With DFT (PBE), we obtain for Ti3Pt3Al2 [P63/mcm] a cell volume per atom of 16.1 Å^3/atom. With r2SCAN+D3, we obtain for iodine [C2/m, No. 12] a cell volume per atom of 41.5 Å^3/atom. As measured, I (Cmce) has a volume of 41.15 Å³/atom (100 K, diffraction). Calculations on rubidium lead tribromide [P-1, No. 2] with r2SCAN+rVV10 yield a cell volume per atom of 37.3 Å^3/atom. With DFT (PBE), we obtain for manganese chromate [Cmmm, No. 65] a cell volume per atom of 9.5 Å^3/atom. Experiment gives MnCrO4 (Cmcm) a volume of 12.84 Å³/atom (298 K, diffraction). With DFT (r2SCAN), we obtain for Sc3Hf8Cu8 [I4/mmm, No. 139] a cell volume per atom of 17.7 Å^3/atom. With DFT (PBE), we obtain for KBOC [R3m, No. 160] a cell volume per atom of 13.5 Å^3/atom. When it is measured, the volume is 12.91 Å³/atom (293 K, diffraction). With r2SCAN+rVV10, we obtain for Hg2SnSe4 [Pmn21, No. 31] a cell volume per atom of 28.6 Å^3/atom. In experiments on Hg2SnSe4 (I-4), the volume is 27.55 Å³/atom (diffraction). Calculations on LiAgO2 [P21/m, No. 11] with r2SCAN+rVV10 yield a cell volume per atom of 11.6 Å^3/atom. Calculations on (NHCl2)(Cl2) [P-1, No. 2] with r2SCAN+D4 yield a cell volume per atom of 22.2 Å^3/atom. With DFT (r2SCAN), we obtain for Mg2Ni3Ga [P-3m1, No. 164] a cell volume per atom of 12.9 Å^3/atom. Calculations on TlSbO2 [C2/c, No. 15] with vdW-DF-cx yield a cell volume per atom of 20.0 Å^3/atom. Calculations on SiB4O8 [R3, No. 146] with DFT (r2SCAN) yield a cell volume per atom of 20.9 Å^3/atom. Calculations on HfNF [P4/nmm] with vdW-DF-cx yield a cell volume per atom of 13.1 Å^3/atom. Calculations on half-Heusler ScAuSn with r2SCAN+rVV10 yield a cell volume per atom of 22.2 Å^3/atom. As measured, ScAuSn (F-43m) has a volume of 22.04 Å³/atom (diffraction). With DFT (r2SCAN), we obtain for LiMn2FeO4 [I-4, No. 82] a cell volume per atom of 11.8 Å^3/atom. Calculations on Fe4Co8Ge3Si [Pm-3m, No. 221] with DFT (r2SCAN) yield a cell volume per atom of 11.4 Å^3/atom. With DFT (r2SCAN), we obtain for K2Al5Sb3O16 [P1, No. 1] a cell volume per atom of 11.2 Å^3/atom. Calculations on Ba2RhH5 [P4/nmm, No. 129] with DFT (r2SCAN) yield a cell volume per atom of 16.2 Å^3/atom. With DFT (PBE), we obtain for Na3Mn2Sb2As2 [P4mm, No. 99] a cell volume per atom of 24.7 Å^3/atom. With DFT (r2SCAN), we obtain for monoclinic erbium oxyhydroxide a cell volume per atom of 10.6 Å^3/atom. Calculations on strontium fluoroberyllate [I41/a, No. 88] with DFT (PBE) yield a cell volume per atom of 12.8 Å^3/atom. With DFT (PBE), we obtain for Sr2SeI2 [P-3m1] a cell volume per atom of 43.0 Å^3/atom. Calculations on TlLuF4 [P3121, No. 152] with hybrid DFT (HSE06) yield a cell volume per atom of 16.9 Å^3/atom. With DFT (r2SCAN), we obtain for Rb2Au2Sb [P-3m1, No. 164] a cell volume per atom of 34.7 Å^3/atom. With DFT (r2SCAN), we obtain for La2Rh2PbSn3 [Amm2, No. 38] a cell volume per atom of 25.4 Å^3/atom. With DFT (r2SCAN), we obtain for FeBe2H6 [Fm-3m, No. 225] a cell volume per atom of 5.2 Å^3/atom. With DFT (r2SCAN), we obtain for Rb2MgVF6 [Pmma, No. 51] a cell volume per atom of 16.0 Å^3/atom. Calculations on K2CS3 [C2/c, No. 15] with DFT (r2SCAN) yield a cell volume per atom of 32.4 Å^3/atom. With DFT (PBE), we obtain for W3Tc [Pm-3n, No. 223] a cell volume per atom of 15.9 Å^3/atom. Calculations on K8LaMn [C2/m] with DFT (r2SCAN) yield a cell volume per atom of 65.1 Å^3/atom. Calculations on Li3CrSb2 [I-42d, No. 122] with DFT (PBE) yield a cell volume per atom of 22.2 Å^3/atom. Calculations on GdNbReB6 [Pmma, No. 51] with DFT (r2SCAN) yield a cell volume per atom of 10.1 Å^3/atom.